formula & symmetry & system & method & result & observed \\
\hline
trigonal Mo2S3Se & P-3m1 & - & DFT (PBE) & calculated maximum gap around the Fermi energy 0.449 eV; calculated energy gap between occupied and unoccupied states 0.449 eV & Mo2S3Se (alloy, P63/mmc): optical gap = 1.79 eV (1 layer, photoluminescence) \\
tetragonal ZrHfBa2O6 & P4/mmm & - & PW91 & bulk modulus B 154 GPa & - \\
tetragonal CSi9 & I-4m2 & Mg-on-Si substitution (Mg_Si) (site 1 of 5), 1 in 45 & r2SCAN meta-GGA & substitution energy E_sub -0.08 eV & - \\
rutile (TiO2) & - & (100) face, 4.6 Å film & DFT-LDA & E_vac − E_CBM 5.10 eV & TiO2 (rutile, P42/mnm): electron affinity = 4 eV (single crystal, vacuum-reduced n-type, derived using Au work function 4.9 eV, Au Schottky barrier height) \\